Simulation summary

* monoclinic Au$_{2}$AgCo$_{2}$Zn$_{2}$ (space group C2/m, No. 12): PBEsol (remark: doubtful: it relaxed to a cell whose proportions differ from the given one's by over 8%) volume per atom 14.0 Å³/atom
* Ga4AlB3N8 (space group Pmm2): PET-OMat-S (machine-learned potential) volume per atom 9.2 Å³/atom
* Co2Al3 (space group I4/mmm): revTPSS volume per atom 12.1 Å³/atom
* orthorhombic In$_{2}$AlAsSb$_{2}$ (space group F222, No. 22), +2% strain applied along the [001] axis: r²SCAN volume per atom 24.9 Å³/atom
* tetragonal ordered LaRuSn$_{0.5}$Si$_{0.5}$ (space group P4mm, No. 99): PBEsol volume per atom 22.5 Å³/atom
* CeIrAl4Si2 (space group P4/mmm): rVV10 volume per atom 18.2 Å³/atom
* tetragonal CaAg$_{6}$Sb$_{2}$ (space group P4/mmm, No. 123): WC volume per atom 21.2 Å³/atom
* CaWMnP2 (space group I-4m2, tetragonal), [100] axis strained uniaxially by +2%: PET-OMat-S (machine-learned potential) volume per atom 17.6 Å³/atom
* orthorhombic Ti$_{3}$Pt$_{3}$Ge$_{2}$Si (space group Imm2, No. 44): r²SCAN volume per atom 17.3 Å³/atom
* orthorhombic Co$_{2}$PtSiO$_{4}$ (space group Fmm2, No. 42): PBEsol (remark: doubtful: it relaxed to a cell whose proportions differ from the given one's by over 8%) volume per atom 11.6 Å³/atom
* tetragonal Fe$_{7}$InCN (space group P4$_{2}$/mmc, No. 131): MACE-MPA-0 (machine-learned potential) volume per atom 11.2 Å³/atom
* tetragonal BaSrZrTaO$_{6}$ (space group P4/nmm, No. 129): PET-OMat-S (machine-learned potential) volume per atom 14.3 Å³/atom
* tetragonal MgAu$_{2}$F$_{12}$ (space group P$\bar{4}$m2, No. 115), at p = 1.5 GPa: LDA volume per atom 13.4 Å³/atom
* rhombohedral ordered AlAs$_{0.75}$Sb$_{0.25}$ (space group R3m, No. 160): PET-OMat-S (machine-learned potential) volume per atom 25.1 Å³/atom
* Cu4Sn2Te5S (space group Cm): PBEsol volume per atom 24.9 Å³/atom
* Ga4NP3 (space group P3m1), at 12 GPa: vdW-DF3-opt1 volume per atom 16.2 Å³/atom
* monoclinic magnesium dicarbide (space group C2/m, No. 12): r²SCAN volume per atom 12.0 Å³/atom
* cubic KCdF3 (space group Pm-3m): r²SCAN volume per atom 17.0 Å³/atom [observed: KCdF3 (Pnma): volume = 16.13 Å³/atom (diffraction)]
* NiWSe4 (space group P2/c), -1.5% uniaxial strain along [100]: PBEsol volume per atom 18.4 Å³/atom
* tetragonal CuAuInAlTe$_{4}$ (space group I$\bar{4}$, No. 82), (110) plane strained biaxially by -1.6%: HSE06 volume per atom 29.7 Å³/atom
* tetragonal LaCoNb$_{2}$O$_{7}$Cl (space group P4/mmm, No. 123): PET-OMat-S (machine-learned potential) volume per atom 15.3 Å³/atom
* orthorhombic In$_{2}$AlBP$_{4}$ (space group Amm2, No. 38): PET-MAD-S 1.6 (machine-learned potential) volume per atom 20.4 Å³/atom
* tetragonal YRhC (space group P4$_{2}$/mmc, No. 131): HSE12s volume per atom 16.4 Å³/atom
* BaPdSiGe2 (space group I4mm, tetragonal), (001) plane strained biaxially by +0.75%: r²SCAN volume per atom 21.3 Å³/atom
* LaRu2GeSi (space group I4mm), +2.25% biaxial strain in the (001) plane: PBEsol volume per atom 18.3 Å³/atom
* PbInAlF6 (space group P312): vdW-DF-C09 volume per atom 17.2 Å³/atom
* TaSiC2 (space group P3m1), -1.6% biaxial strain in the (0001) plane: PBEsol volume per atom 11.9 Å³/atom
* monoclinic Cu$_{5}$Au$_{5}$Sn$_{2}$ (space group P2, No. 3): HSEsol volume per atom 15.5 Å³/atom
* orthorhombic Cr$_{5}$Co (space group Cmmm, No. 65): PET-OMat-S (machine-learned potential) volume per atom 11.5 Å³/atom
* tetragonal CrGa (space group P4/nmm, No. 129): MACE-MPA-0 (machine-learned potential) volume per atom 13.8 Å³/atom [observed: CrGa (R-3m): volume = 13.78 Å³/atom (diffraction)]
* triclinic Sn$_{4}$Ge$_{10}$SiC (space group P1, No. 1): PBEsol volume per atom 23.7 Å³/atom
* trigonal ZnSbP (space group P3m1, No. 156): HSE06 volume per atom 20.2 Å³/atom